Calculated properties

We ran CHGNet 0.3.0+D3(BJ) (machine-learned potential) on HfGeTi2O8 (P2) (ε_biax = +2.4% in the (001) plane) and found that its E_strain is 11.03 meV/atom and its average in-plane stress (tensile positive) is 6.139 GPa.
We ran DFT-LDA on CoNbSe4 (P-6m2) and found that its average DOS within approximately ±0.2 eV of the Fermi level is 0.772 states/eV per atom.
When Li2GaAlGe2 (R3m) is calculated with GGA-PBEsol, the arithmetic mean of the Voigt and Reuss shear moduli is 49.36 GPa, the Hill Young's modulus E_H is 115.5 GPa, the elastic stiffness coefficient c11 is 125.5 GPa, the elastic stiffness coefficient c12 is 23.89 GPa, the elastic stiffness coefficient c13 is 23.25 GPa and the elastic stiffness coefficient c33 is 132.6 GPa.
We ran DFT-LDA on MgCuO2 (P3m1) (P3m1-type order, 38% pairs of dissimilar atoms) and found that its net magnetic moment μ is 0.01 μ_B/atom.
When CaHg2Sb2 (I4/mmm) (at a pressure of 4 GPa) is calculated with GGA-PBE, the average DOS within approximately ±0.2 eV of the Fermi level is 0.456 states/eV per atom.
When SrCo3O4 (P1) is calculated with PBE+U, the net magnetic moment μ is 0.00 μ_B/atom.
We ran r²SCAN+rVV10 on famatinite Cu3SbS4 (I-42m) (ε_biax = +1.5% in the (001) plane) (remark: doubtful) and found that its average DOS within approximately ±0.2 eV of the Fermi level is 0.152 states/eV per atom.
We ran GGA-PBEsol on a sheet of NbSeTe and found that its formation enthalpy is -0.61 eV per atom.
When InAl3O6 (Pm) is calculated with SevenNet-l3i5 (machine-learned potential), the average volume per atom is 15.1 Å3/atom.
When Zr3SiO8 (P-43m) is calculated with GGA-PBEsol, the calculated density is 5.670 g/cc, the avg. NN distance r_NN is 1.904 Å, the a is 5.011 Å and the average distance from the Si site to its 4 nearest neighbors is 1.683 Å.
We ran GGA-PBE on TaW2Mo3N6 (P3m1) (ε_biax = -0.75% in the (11-20) plane) and found that its average volume per atom is 12.0 Å3/atom.
We ran PET-OMat-S (machine-learned potential) on MgGeN2 (magnesium germanium nitride) (P-6m2) and found that its average volume per atom is 11.4 Å3/atom.
Experiment gives In3SbP2 (alloy, F-43m) a highest zone-centre phonon of 295 cm⁻¹ (film, room-temperature Raman scattering). When In3SbP2 (I-4m2) (ε_biax = -0.5% in the (110) plane) is calculated with r²SCAN (remark: without LO-TO splitting), the highest phonon wavenumber at q = 0 (without LO–TO splitting) is 304 cm-1.
We ran GGA-PBEsol on Pb3ZrTi2O9 (Pmm2) (remark: doubtful) and found that its electron band mass is 1.07 m0.
When orthorhombic platinum silicide is calculated with SCAN, the average DOS within approximately ±0.2 eV of the Fermi level is 0.229 states/eV per atom.
We ran GGA-PBEsol on a nanosheet of TaSTe (ε_biax = +1% in plane) (remark: doubtful) and found that its work function Φ is 4.20 eV.
When Ni2Ge (P63/mmc) (+2% uniaxial strain along [0001]) is calculated with GGA-PBEsol, the mean transverse normal strain is -0.426 %.
We ran GGA-PBE on Cu2In5 (I4/mmm) (at a pressure of 8 GPa) and found that its average volume per atom is 19.4 Å3/atom.
When PbTiO2Se (P4/mmm) (using the PbTiO2S cell parameters) is calculated with HSE, the calculated band-gap energy is 0.34 eV.
We ran GGA-PBEsol on GeSi7 (Pm) and found that its average volume per atom is 20.3 Å3/atom.
When Ba2HgGa2O6 (R-3m) is calculated with MACE-MPA-0 (machine-learned potential), the average volume per atom is 18.0 Å3/atom.
When TaVN2 (P-6) (+1.5% axial strain in the [0001] direction) is calculated with GGA-PBE, the a is 5.079 Å, the length of lattice vector c is 5.679 Å, the calculated density is 10.20 g/cc, the avg. NN distance r_NN is 2.048 Å, the shortest N–X distance (X in the first shell) is 2.019 Å and the first-shell N bond distance (max.) is 2.137 Å.
When SnGe2S3 (P-3m1) is calculated with PET-MAD-S 1.6 (machine-learned potential), the average volume per atom is 21.5 Å3/atom.
When ThOSe (thorium oxyselenide) (P4/nmm) is calculated with GGA-PBEsol, the bulk modulus B is 131 GPa.
When Ti3VO8 (C2/m) (ε_biax = +0.75% in the (100) plane) is calculated with GGA-PBEsol (remark: doubtful), the average DOS within approximately ±0.4 eV of the Fermi level is 0.286 states/eV per atom and the spin polarization near the Fermi level is 84.56 %.
Experimentally, MnSi (P213) has a band gap of 0 eV (a metal, no gap). When MnSi (P63/mmc) (started as NiAs type) is calculated with optB88-vdW, the calculated band-gap energy is 0.00 eV.
When MgZn2O3 (Cm) (ε_biax = +2% in the (010) plane) is calculated with GGA-PBE, the hole effective mass m_h* harmonically averaged over directions is 0.682 m0, the E_strain is 5.330 meV/atom and the average in-plane stress (tensile positive) is 3.682 GPa.
We ran r²SCAN on Ga4P3As (Pm) and found that its calculated density is 4.453 g/cc, its avg. NN distance r_NN is 2.368 Å, its a is 6.395 Å, its b is 3.880 Å, its length of lattice vector c is 6.714 Å and its β angle of the conventional unit cell is 90.00 °.
When W4Se5S3 (Cm) (-3.6% biaxial strain in the (100) plane) is calculated with HSE06+D3(BJ), the calculated lowest direct band-gap energy E_dir is 1.625 eV.
We ran DFT-LDA on WMo3S6Se2 (Cm) (remark: doubtful: it includes the strain energy of another functional's geometry) and found that its formation enthalpy is -0.99 eV per atom.
When Cd2BiVO6 (Cmc21) is calculated with PBE+U, the average volume per atom is 14.7 Å3/atom.
In experiments on unstrained Se (grey hexagonal, P3121), a = 4.366, c = 4.959 Å. When trigonal Se (P3121) (+1% biaxial strain in the (0001) plane) is calculated with r²SCAN+D3(BJ) (remark: doubtful), the a is 4.368 Å.